Crystal; Symmetry; Case; Method; Calculated E_g^dir [eV]; lab value
As1 Li1 Mg1; No. 216; under 20 GPa pressure; GW (G₀W₀@PBEsol); 4.086; -
As2 B1 Ga1; No. 115; under biaxial strain of +2.4% in the (001) plane; GW (G₀W₀@PBE); 1.161; -
brucite MgH2O2; No. 164; +2.4% [11-20]/[1-100] shear strain; PBE0@PBE; 7.238; -
Mg2Si; Fm-3m; -; r2SCAN meta-GGA; 2.492; smallest direct gap 2.1 eV (fluorite, Γ15 to Γ1 transition, from optical spectra)
marcasite-type RuAs2; Pnnm; -0.75% biaxial strain in the (100) plane; HSE06@PBE; 1.312; -
SnGeSe4; I-4; -; HSE06 hybrid DFT; 2.041; -
TiO2(B); C2/m; -; r2SCAN meta-GGA; 3.389; TiO2 (anatase, I41/amd): smallest direct gap 3.98 eV (experiment quoted from earlier work)
rhombohedral Al4C3; No. 166; -; GGA-PBE; 2.000; -
Al1 As2 B1; No. 160; under 5 GPa pressure; PBE+D3(BJ); 0.756; -
rocksalt MgSe; -; +3.6% [110]/[001] shear strain; PBE0@PBE; 4.048; unstrained MgSe (zinc blende, F-43m): band gap 4.05 eV (300 K)
BeTe; F-43m; -; HSE06@PBE; 4.430; smallest direct gap 4.1 eV (298 K)
O1 Zn1; No. 216; (111) biaxial strain, ε_∥ = +4.5%, ε_⊥ = 0; GW (G₀W₀@PBE); 1.417; unstrained O1 Zn1 (zinc blende, F-43m): band gap 3.27 eV